compound; symmetry; system; observed; functional; remark; result
Ge2 Pt1 Ti6; P6̄2m; -; -; PET-OMat-S (machine-learned potential); -; bulk elastic modulus 136 GPa
CaIrO3-type magnesium metagermanate; -; point defect Nb_Mg, site fraction 1/6; -; GGA-PBEsol; -; substitutional energy 4.3 eV
Al8 Mo1 W5; Cmmm; -; -; GGA-PBEsol; -; theoretical VBM–CBM gap 0.0 eV
(100) Ca1 S2 Sn1 surface; P4/nmm; slab thickness = 8.1 Å; -; r2SCAN meta-GGA; -; theoretical VBM–CBM gap 1.7 eV
LaRhSn3; I4mm; neutral Sn vacancy (9-fold site), 25-atom cell, from the pure elements; -; GAM; doubtful: it includes the strain energy of another functional's geometry; formation enthalpy 1.2 eV
S4 Se2 Ta1 W2; -; freestanding sheet; -; GGA-PBEsol; doubtful; workfunction 5.4 eV
dicopper tin trisulfide; Imm2; -; Cu2SnS3 (phase not stated): longitudinal speed of sound 4.95 km/s (298 K, ultrasonic), Debye temperature 214 K; GGA-PBEsol; -; "Hill shear modulus 28.78 GPa; polycrystalline Young's modulus (Hill) 76.98 GPa; Voigt-Reuss-Hill Poisson ratio ν_VRH 0.337; longitudinal sound velocity vl (polycrystalline) 4.918 km s⁻¹; speed of sound (shear waves, polycrystal) 2.437 km s⁻¹; Debye temperature from elastic constants 302.4 K"
Ca1 Mg1 O6 Ti2; Pmn2₁; -; -; DFT-LDA; -; theoretical VBM–CBM gap 2.5 eV
(112̄0) Ho1 K1 S2 surface; R3̄m; slab thickness = 6.0 Å; -; GGA-PBEsol; not the ground state; "avg. NN distance rNN 2.741 Å; slab thickness between the outermost nuclei 4.394 Å; smallest interatomic separation 2.568 Å"
Ca1 Pd12 Sn3; P4/mmm; point defect Pb_Sn (site 2 of 2), site fraction 1/6; -; DFT-LDA; -; DOS near EF (about ±0.4 eV) 0.567 states/eV per atom
α-copper(II) orthovanadate; -; -; band gap 2.18 eV (powder, diffuse reflectance); GW (G0W0@r²SCAN); -; "theoretical width of the largest electronic gap close to EF 2.523 eV; theoretical energy of the lowest unoccupied state relative to the highest occupied state 2.523 eV"
Ca2BiF; P21/c; (001) surface, 13.8 Å film; -; GGA-PBEsol; -; theoretical VBM–CBM gap 1.0 eV
Ga6 N5 Sb1; Pm; point defect Cuᵢ⁰, periodic cell with 24 atoms; -; r²SCAN+SOC; -; DOS near EF (about ±0.4 eV) 0.080 states/eV per atom
potassium manganese fluoride; -; slab model of the (100) surface, around 9 angstroms thick, outermost fluorine swapped out for chlorine; -; DFT-LDA; -; conduction band minimum below the vacuum level 4.0 eV
C4 Hf2 Nb1 Ta1; I4/mmm; point defect Si_C (next to 4 Hf, 1 Nb and 1 Ta), site fraction 1/16; -; r2SCAN meta-GGA; -; substitutional energy 4.0 eV
L12 Ni₃Ge; -; point defect Pd_Ge, site fraction 1/8; -; r2SCAN meta-GGA; -; "a 3.544 Å; mean dopant–neighbour distance over the 12 closest atoms 2.547 Å; ΔV_atom/V_atom 0.932 %"
(010) Cd3 Se1 Te4 Zn2 surface; Imm2; slab thickness = 8.8 Å; -; GGA-PBEsol; -; surface energy per unit area 0.3 J m⁻²
Cl1 I1 K2; P4/mmm; -; -; DFT-LDA; -; "Hill shear modulus 8.75 GPa; polycrystalline Young's modulus (Hill) 22.66 GPa; energy of mixing ΔE_mix (reference states: KCl and KI, both in space group Fm3̄m) 60.09 meV atom⁻¹; Voigt-Reuss-Hill Poisson ratio ν_VRH 0.295; longitudinal sound velocity vl (polycrystalline) 3.228 km s⁻¹; speed of sound (shear waves, polycrystal) 1.741 km s⁻¹"
Hf6RuGa2; P-62m; neutral Ga vacancy, 27-atom cell; -; GGA-PBEsol; -; DOS near EF (about ±0.4 eV) 0.997 states/eV per atom
Hg1 Mg1 Se2; P1; point defect Au_Hg (site 2 of 2), with 25% gold; -; r²SCAN+D4; -; "net spin magnetization integrated over the cell 1 Bohr magnetons; maximum spin magnetic moment on a single atom 0.311 Bohr magnetons"
delta-AuSn; -; point defect Si_Sn, with 4.17% silicon; -; WC; doubtful; DOS near EF (about ±0.4 eV) 0.434 states/eV per atom
Pd2 Si1 Yb1; -; slab model of the (010) surface, ~10 Å thick; -; GGA-PBEsol; -; workfunction 4.0 eV
KCa2O6I; R3; Sr substituting for K, 1 in 4; -; HSE06 hybrid DFT; doubtful; "net spin magnetization integrated over the cell 0.000 Bohr magnetons; maximum spin magnetic moment on a single atom 0.000 Bohr magnetons"
Hf1 Pt2 S3 Se3; -; point defect As_S (site 2 of 3) in a sheet, site fraction 1/9; -; HSE06 hybrid DFT; doubtful; workfunction 6.0 eV